Computed values

the study of adsorption in HSE06 (starting from r²SCAN's structures) gives the ZrRh3B(100) surface in Pm-3m a ΔE_H* (HSE06) of -0.604 eV.

a calculation of effective masses (r²SCAN on HSE06's structure, without spin-orbit coupling) predicts that Mg2PN3 in Cmc2_1 has a DOS effective mass of electrons mde of 0.40 m₀, a hole DOS mass of 2.36 m₀, a mean hole effective mass mh* of 1.27 m₀, a minimum energy separation to the next conduction band for states near the CBM of 0.79 eV, an electron effective mass in the lightest direction of 0.38 m₀ and a maximum directional electron effective mass of 0.45 m₀.

DFT (r2SCAN) gives indium monoselenide in Pnnm (remark: no self-trapped carrier was found) a hole self-trapping energy of 0.00 eV.

learned potential, on a structure that it relaxed and DFT didn't gives the Rh3Si4(011) surface in Pnma (slab: large) a MLIP adsorption energy of H (MLIP-relaxed structure, no DFT relaxation) of -0.57 eV, a CO adsorption energy from a machine learning potential (structure relaxed with that potential, not DFT) of -0.958 eV and a H adsorption energy minus CO adsorption energy from a machine-learned potential (geometry optimised with that potential, not DFT) of 0.39 eV.

DFT (r2SCAN) predicts that Gd11InAl20O48 in F222 (remark: the magnetic order is undecided) has a net magnetization of 0.09 μ_B/atom.

r²SCAN+rVV10 gives 2H-silver gallium oxide a cell volume per atom of 11.8 Å3/atom. In the lab, AgGaO2 (Pna21) shows a volume of 13.59 Å³/atom (293 K, diffraction).

RPBE gives the (112) surface of LaCuIn5 in P4/mmm a CO adsorption energy (RPBE) of -0.53 eV.

DFT (r2SCAN) predicts that Fe3Ni in Fm-3m has an average energy of a set of vacancies of 1.31 eV.

r²SCAN+rVV10 gives TlSbCl4 in P2_1/c a formation energy from the elements of -1.13 eV per atom.

r²SCAN+rVV10 predicts that Sc3As2Se in Immm has a bulk modulus B0 of 93 GPa.

DFT (r2SCAN) gives chrome carbide in Cmcm (without spin polarization) a cell volume per atom of 8.8 Å3/atom. Experiment gives Cr3C2 (Pnma) a volume of 8.98 Å³/atom (diffraction).

DFT (r2SCAN) gives the Ba2YGaTe5(131) surface in Cmc2_1 a surface formation energy of 0.45 J m⁻².

DFT (r2SCAN) predicts that Ta4V9 in R-3m has a formation energy from the elements of -0.06 eV per atom.

r²SCAN+rVV10 gives zircon-type lutetium orthovanadate a theoretical energy gap of 3.32 eV. In the lab, it shows a band gap of 3.76 eV (optical absorption).

DFT (r2SCAN) predicts that TiGa3 in Pm-3m has an area-averaged γ of the equilibrium crystal shape (ECS) of 0.418 J m⁻², an equilibrium crystal shape (ECS) flatness of 1, an elongation of the Wulff shape of 1 and a formation energy ΔEf for a 5 nm crystallite of -0.268 eV per atom.

G0W0 with spin-orbit coupling gives barium trimolybdate in P2_1/c a theoretical energy gap of 4.22 eV.

DFT (r2SCAN) predicts that Sr4Sn3O10 in Pbca has a ρ of 6.08 g/cm3, an energy above the convex hull of competing phases of 0 meV atom⁻¹ and a cohesive energy (E_coh) of 5.22 eV per atom.

r²SCAN, against HSE06's band edges gives S at an interstitial site (S_i) in Ba3Sc4O9 in R-3m a donor energy level below the bottom of the conduction band of 3.34 eV, an acceptor charge transition level referenced to the VBM of 2.77 eV and an ionisation energy of the defect's deepest level with respect to the closer band edge of 2.18 eV.

hybrid DFT (HSE06) gives BaSc2F8 in C2 a theoretical energy gap of 8.87 eV.

DFT (r2SCAN) gives the Hf3Re(010) surface in Immm an E_vac − EF of 4.35 eV.

DFT (r2SCAN) predicts that LiBaN in P4_2/mmc has a net magnetization of 0.00 μ_B/atom.

r²SCAN+U, scaled to measurement predicts that Cs2ZnF4 in I4/mmm has an Eem(Mn²⁺) from r²SCAN+U of 2.03 eV.

r²SCAN+rVV10 gives the (11-26) surface of As2SeS2 in R-3m (remark: perhaps lowered by a distortion) a surface formation energy of 0.18 J m⁻².

r²SCAN+rVV10 predicts that TlAlTe2 in I4/mcm has an elastic shear modulus of 17 GPa and a Young modulus of 43 GPa.